Computed values

Task: estimate the GGA-PBE result for cubic BaCl2 (Fm-3m) (+0.75% uniaxial strain along [001]).
Answer: static dielectric constant 8
As measured, unstrained BaCl2 (Pnma) has a static permittivity of 9.81 (298 K).

Q: What does GGA-PBE give for AgI (F-43m)?
A: The static dielectric constant is 7.
Measurements on it find a static permittivity of 10 (sphalerite).

Q: What does PBE+D3(BJ) give for monoclinic Mg2CaCl6 (C2/m)?
A: The static dielectric constant is 6.

Q: What does GGA-PBE give for rock-salt CaS (Fm-3m)?
A: The static dielectric constant is 12.
Measurements on it find a static permittivity of 9.3.

Q: What does GGA-PBEsol give for 3C-SiC (+3% (111) biaxial strain, out-of-plane dimension fixed)?
A: The static dielectric constant is 11.
When unstrained SiC (3C, F-43m) is measured, the static permittivity is 9.7 (300 K).

Task: estimate the GGA-PBEsol result for rhombohedral Ba2OS (R-3m) (+1% biaxial strain parallel to (0001)).
Answer: static dielectric constant 44

Q: What does GGA-PBEsol give for La2O2Se (P-3m1) (+1% biaxial strain in the (10-10) plane)?
A: The static dielectric constant is 17.

Q: What does GGA-PBE give for monoclinic ScAlIn2N4 (P2/m) (+1% biaxial strain parallel to (001)) (remark: doubtful)?
A: The static dielectric constant is 62.

Task: estimate the PBE+D3(BJ) result for trigonal SiSSe (P3m1) (+2.25% shear deformation between [1-100] and [0001]).
Answer: static dielectric constant 14

Task: estimate the GGA-PBE result for cubic Ba2ZrSnO6 (Fm-3m) (at 5 GPa) (remark: doubtful).
Answer: static dielectric constant 27

Q: What does r²SCAN give for zincblende AlN (-1.6% biaxial strain parallel to (001))?
A: The static dielectric constant is 8.
Measurements on AlN (F-43m) find a static permittivity of 8.07 (film, from the ellipsometric dielectric function).

Task: estimate the LDA result for rocksalt LiCl (Fm-3m) (+3% biaxial strain parallel to (111)).
Answer: static dielectric constant 12
Experiment gives unstrained LiCl (Fm-3m) a static permittivity of 12 (table mostly at 300 K).